With PBEsol, we obtain for NbW (Imma) a cell volume per atom of 16.4 Å³/atom.
Calculations on TiVW2N4 (Pmm2) with PBEsol (remark: without LO-TO splitting) yield a highest-frequency Γ mode without LO–TO splitting of 644 cm⁻¹.
Calculations on HfTiPd2W2 (Imm2) (+2.25% uniaxial strain along [010]) with r2SCAN yield a cell volume per atom of 17.2 Å³/atom.
With PBEsol, we obtain for AgSnBi (F-43m) a near-Fermi-level density of states (DOS, window half-width ≈ 0.2 eV) of 0.353 states/eV per atom, a mean magnitude of the group velocity on the Fermi surface of 6.221 10⁵ m/s, a G_VRH of 7.79 GPa, an E_Hill of 22.46 GPa, an elastic modulus C11 of 87.75 GPa and an elastic modulus C12 of 54.08 GPa.
Calculations on zinc diphosphide (P6_3/mmc) (constrained to the HgP2 lattice) with BEEF-vdW (remark: doubtful: it relaxed to a cell whose proportions differ from the given one's by over 8%) yield a lowest zone-center optical phonon frequency (negative if imaginary) of -68.84 cm⁻¹.
With LDA, we obtain for MgLaNi2Ge2 (P-3m1) (constrained to the MgLaNi2Si2 lattice) a near-Fermi-level density of states (DOS, window half-width ≈ 0.2 eV) of 0.613 states/eV per atom.
With HSE12s, we obtain for ruthenium dinitride (Pnnm) (+4.5% strain applied along the [001] axis) a cell volume per atom of 9.0 Å³/atom.
With r2SCAN, we obtain for CaNiRuGe2 (I-4m2) a cell volume per atom of 17.1 Å³/atom.
With PBEsol, we obtain for MgLaPtGe2 (I-4m2) (remark: without LO-TO splitting) a highest-frequency Γ mode without LO–TO splitting of 301 cm⁻¹.
Calculations on Ta2Li (P2_1/m) (P = 10 GPa) with CHGNet 0.3.0 (machine-learned potential) (remark: doubtful: it relaxed to a cell whose proportions differ from the given one's by over 8%) yield a cell volume per atom of 16.1 Å³/atom.
With r2SCAN, we obtain for CaZrO3 (R-3c) a cell volume per atom of 13.2 Å³/atom. In the lab, CaZrO3 (Pm-3m) shows a volume of 12.99 Å³/atom (diffraction).
Calculations on BaSrTe2 (R-3m) ([11-20] axis strained by +3%, remaining dimensions unchanged) with r2SCAN yield a low-frequency dielectric constant of 11.7.
Calculations on Ir2AuZn3 (Cmmm) with PBEsol yield a near-Fermi-level density of states (DOS, window half-width ≈ 0.2 eV) of 0.191 states/eV per atom, a G_VRH of 76.58 GPa, an E_Hill of 204.3 GPa, an isotropic Poisson ratio (VRH) of 0.334, a longitudinal acoustic velocity (polycrystalline average) of 4.454 km/s and a transverse elastic wave velocity in the polycrystal of 2.223 km/s.
Calculations on B3 zinc oxide with TM yield a cell volume per atom of 12.0 Å³/atom. In the lab, ZnO (P63mc) shows a volume of 11.90 Å³/atom (293 K, diffraction).
With rVV10, we obtain for TaNbW10 (P-1) (remark: doubtful: it includes the strain energy of another functional's geometry) a ΔH_f of -0.03 eV per atom.
Calculations on ScIrGa2 (Cmcm) with HSE06 yield a θ_D^el of 269.6 K.